| Formula | Space group | Functional | Result | experiment |
|---|---|---|---|---|
| AgBiTi2O6 | R3 | HSE06 hybrid DFT | calculated direct band gap 3.80 eV; calculated electronic band gap E_g with SOC included 3.38 eV | - |
| NO₂SrV | P4mm, No. 99 | r2SCAN meta-GGA | ε_∞ 5.85; lowest zone-center optical phonon frequency 141 cm-1; highest optical phonon frequency for q → 0 including the nonanalytic term 1056 cm-1; wavenumber of the lowest infrared-active vibration 141 cm-1; zero-frequency birefringence 5.94 | - |
| Se₄SiSn₂ | Pc, No. 7 | r2SCAN meta-GGA | m*_DOS,e 2.14 mₑ; minimum directional electron effective mass 0.65 mₑ; electron effective mass in the heaviest direction 1.95 mₑ; energy separation to the next conduction band at the CBM 0.40 eV; hole density-of-states effective mass 0.85 mₑ; effective hole mass m_h* along the direction of smallest mass 0.16 mₑ | - |
| vulcanite (copper monotelluride) | - | DFT (PBEsol) | density ρ 7.21 g/cm3; DOS(E_F) 0.36 per eV per atom | density = 7.1 g/cm³ |
| O₅PSb | C2/c, No. 15 | r²SCAN+rVV10 | volume per atom 12.3 Å³ per atom | volume = 12.35 Å³/atom (diffraction) |
| ScAlO3 | R3m | r²SCAN, of the electrons alone, at long wavelengths | refraction index 1.938; birefringence magnitude 0.107 | - |
| Rh2CuTl2Sn | Cmmm | r2SCAN meta-GGA | density ρ 11.08 g/cm3; decomposition energy ΔE_d (compound minus competing phases) 143 meV atom⁻¹; cohesive energy (E_coh) 3.80 eV atom⁻¹; DOS(E_F) 0.49 per eV per atom | - |
| CsPd4P2 | Cmmm | DFT (PBE) | formation enthalpy -0.46 eV atom⁻¹ | - |
| C₄MgN₄Se₄Zn | P1̄, No. 2 | r2SCAN meta-GGA | magnetic moment per atom 0.00 μB per atom | - |
| BiSb₂Te | P3̄m1, No. 164 | r2SCAN meta-GGA | density ρ 7.32 g/cm3; decomposition energy ΔE_d (compound minus competing phases) 105 meV atom⁻¹; cohesive energy (E_coh) 2.42 eV atom⁻¹; DOS(E_F) 0.50 per eV per atom | - |
| PtTl2 | Fm-3m | r2SCAN meta-GGA | density ρ 13.60 g/cm3; decomposition energy ΔE_d (compound minus competing phases) 5 meV atom⁻¹; cohesive energy (E_coh) 3.41 eV atom⁻¹; DOS(E_F) 0.35 per eV per atom | - |
| Hg₂KSr | Fm3̄m, No. 225 | r2SCAN meta-GGA | magnetic moment per atom 0.00 μB per atom | - |
| barium zinc niobate | P3̄m1, No. 164 | r2SCAN meta-GGA | m*_DOS,e 1.16 mₑ; minimum directional electron effective mass 1.03 mₑ; electron effective mass in the heaviest direction 1.78 mₑ; energy separation to the next conduction band at the CBM 0.16 eV; hole density-of-states effective mass 4.68 mₑ; effective hole mass m_h* along the direction of smallest mass 1.71 mₑ | - |
| Cs₂O₁₂Sr₂W₃ | P2₁3, No. 198 | r2SCAN meta-GGA | density ρ 4.60 g/cm3; decomposition energy ΔE_d (compound minus competing phases) 51 meV atom⁻¹; cohesive energy (E_coh) 5.96 eV atom⁻¹ | - |
| columbite calcium metaniobate | - | r²SCAN+rVV10 | magnetic moment per atom 0.00 μB per atom | - |
| Ba₃Ge₃H₂ | C2/m, No. 12 | r²SCAN+rVV10, from the Fermi surface | mean plasma frequency 1.58 eV | - |
| F₄NaO₂Re | P4̄2₁m, No. 113 | r²SCAN+rVV10 | calculated Kane energy at the minimum direct band gap 0.03 eV | - |
| Sr3TeO6 | R-3 | r2SCAN meta-GGA | formation enthalpy -2.54 eV atom⁻¹ | - |
| β-silver tetraiodomercurate | - | r²SCAN+D4 | density ρ 5.92 g/cm3; decomposition energy ΔE_d (compound minus competing phases) -1 meV atom⁻¹ | density = 6.02 g/cm³ |
| BaBi₂Li₂S₂ | R3̄m, No. 166 | r²SCAN+rVV10 | density ρ 5.21 g/cm3; decomposition energy ΔE_d (compound minus competing phases) 171 meV atom⁻¹; cohesive energy (E_coh) 3.56 eV atom⁻¹ | - |
| Li₄N₂Sr | I4₁/amd, No. 141 | r2SCAN meta-GGA | magnetic moment per atom 0.00 μB per atom | - |
| Bi2WSiO8 | I-4 | r2SCAN meta-GGA | volume per atom 12.6 Å³ per atom | - |
| molybdenum diselenide | P6₃/mmc, No. 194 | HSE06 with spin-orbit coupling where it matters, averaged at 300 K | direction-averaged hole mass from HSE06 0.77 mₑ | MoSe2 (P63/mmc): hole mass = 0.6 m_e (monolayer, 80 K, micro-ARPES) |
| CaAs2O6 | P-31m | r²SCAN, of the electrons alone | refraction index 1.830; birefringence magnitude 0.171 | refractive index = 1.629 (at 589 nm, least principal value) |